Calculated properties

α-diniobium carbide in Pnma, no. 62, Ti-for-Nb substitution (site 2 of 2), 1 in 16 by r²SCAN → a-axis lattice constant 10.91 Å, cell parameter along the b axis 3.104 Å, cell length c 4.965 Å, average of the 3 shortest interatomic distances from the doping site 2.169 Å, ΔV_atom/V_atom -0.418 %
zinc-blende cadmium telluride in F-43m, no. 216, Si-for-Te substitution, 25% Si by r²SCAN → a-axis lattice constant 6.412 Å, average of the 4 shortest interatomic distances from the doping site 2.593 Å, ΔV_atom/V_atom -6.537 %
NiCrP in P-62m, no. 189, As-for-P substitution (9-fold site), 1 in 9 by r²SCAN → a-axis lattice constant 5.980 Å, cell length c 3.525 Å, average of the 9 shortest interatomic distances from the doping site 2.415 Å, ΔV_atom/V_atom 1.556 %
Ga7Ca2Ge in P-4m2, no. 115 by GGA-PBEsol → a-axis lattice constant 4.377 Å, cell length c 10.40 Å
Ru6NbTa2Ti3 in Fmm2, no. 42, Hf-for-Ti substitution (site 3 of 3), 1 in 6 by r²SCAN → a-axis lattice constant 6.241 Å, cell parameter along the b axis 6.244 Å, cell length c 18.82 Å, average of the 8 shortest interatomic distances from the doping site 2.752 Å, ΔV_atom/V_atom 1.277 %
pyrite-type tin dioxide by r²SCAN → a-axis lattice constant 5.101 Å
Ni4Co5 in I4/mmm, no. 139 by r²SCAN → a-axis lattice constant 7.373 Å, cell length c 10.55 Å
TiS3 in P21/m by r2SCAN+D3(BJ) → a-axis lattice constant 4.976 Å, cell parameter along the b axis 3.398 Å, cell length c 8.764 Å; vs experiment: a = 4.968, b = 3.401, c = 8.81 Å (295 K, powder X-ray diffraction, on the paper's own axes)
chalcopyrite zinc silicon phosphide, Pb-for-Zn substitution, 1 in 8 by r²SCAN → a-axis lattice constant 5.450 Å, cell length c 10.48 Å, average of the 4 shortest interatomic distances from the doping site 2.693 Å, ΔV_atom/V_atom 3.120 %
Sn2Ge7Si3 in Cm, no. 8, Al-for-Sn substitution (next to 3 Ge and 1 Si), 1 in 6 by r²SCAN → a-axis lattice constant 15.15 Å, cell parameter along the b axis 4.008 Å, cell length c 9.703 Å, average of the 4 shortest interatomic distances from the doping site 2.437 Å, ΔV_atom/V_atom -1.405 %
NiPtNb2 in P4/mmm, no. 123, Al-for-Ni substitution, 1 in 8 by r²SCAN → a-axis lattice constant 3.890 Å, cell length c 4.045 Å, average of the 12 shortest interatomic distances from the doping site 2.825 Å, ΔV_atom/V_atom 0.943 %
disilicon carbide in P2/m, no. 10 by r²SCAN → a-axis lattice constant 4.608 Å, cell parameter along the b axis 3.117 Å, cell length c 10.72 Å, ρ_calc 2.941 g/cc, mean NN distance 1.927 Å, lattice angle β of the conventional cell 90.97 °
IrLaSiN in P4/nmm, no. 129 by r²SCAN → a-axis lattice constant 4.017 Å, cell length c 8.221 Å
ullmannite-type IrSbSe in P213, no. 198 by HSE → a-axis lattice constant 6.189 Å, ρ_calc 11.01 g/cc, mean NN distance 2.564 Å, smallest interatomic separation 2.547 Å; vs experiment: a = 6.184 Å (pyrite type, 298 K, ordered), density 11.04 g/cm³ (pyrite type, 298 K, ordered, X-ray density)
copper(I) oxide in Pn-3m, no. 224, As-for-Cu substitution, 1 in 16 by r²SCAN → a-axis lattice constant 4.290 Å, average of the 2 shortest interatomic distances from the doping site 2.125 Å, ΔV_atom/V_atom 2.090 %
HfPdSi in Pnma by r²SCAN → a-axis lattice constant 6.576 Å, cell parameter along the b axis 3.865 Å, cell length c 7.565 Å; vs experiment: a = 6.57, b = 3.874, c = 7.565 Å (diffraction, on the paper's own axes)
Al2GeO5 in Cmcm by HSE → a-axis lattice constant 3.572 Å, cell parameter along the b axis 9.336 Å, cell length c 9.430 Å, ρ_calc 4.364 g/cc, mean NN distance 1.824 Å, smallest interatomic separation 1.784 Å
palladium diselenide in Pbca, no. 61, Ag-for-Pd substitution, 1 in 8 by GGA-PBEsol → a-axis lattice constant 6.183 Å, cell parameter along the b axis 6.185 Å, cell length c 6.184 Å, average of the 6 shortest interatomic distances from the doping site 2.702 Å, ΔV_atom/V_atom 2.180 %
herzenbergite (tin monosulfide), Se-for-S substitution, 1 in 16 by r²SCAN → a-axis lattice constant 11.40 Å, cell parameter along the b axis 3.965 Å, cell length c 4.570 Å, average of the 3 shortest interatomic distances from the doping site 2.755 Å, ΔV_atom/V_atom 0.678 %
Sb4Te3 in R-3m, no. 166, Ga-for-Sb substitution (6-fold site), 1 in 16 by r²SCAN → a-axis lattice constant 4.286 Å, cell length c 42.61 Å, average of the 6 shortest interatomic distances from the doping site 3.008 Å, ΔV_atom/V_atom -2.667 %
TaHf2S5Te in P3m1, no. 156 by r2SCAN+D3(BJ) → a-axis lattice constant 3.578 Å, cell length c 18.22 Å
ZnMgSSe in Pm, no. 6, Cl-for-Se substitution (site 4 of 4), 1 in 8 by r²SCAN → a-axis lattice constant 6.998 Å, cell parameter along the b axis 3.987 Å, cell length c 13.08 Å, average of the 4 shortest interatomic distances from the doping site 2.862 Å, ΔV_atom/V_atom 0.490 %
Au4ZrSc5 in P4/mmm, no. 123, Ag-for-Au substitution (site 2 of 2), 1 in 16 by r²SCAN → a-axis lattice constant 3.337 Å, cell length c 18.21 Å, average of the 8 shortest interatomic distances from the doping site 2.951 Å, ΔV_atom/V_atom 0.062 %
Heusler GaCo2Fe, Hf-for-Ga substitution, 1 in 8 by GGA-PBEsol → a-axis lattice constant 5.677 Å, average of the 8 shortest interatomic distances from the doping site 2.509 Å, ΔV_atom/V_atom 2.167 %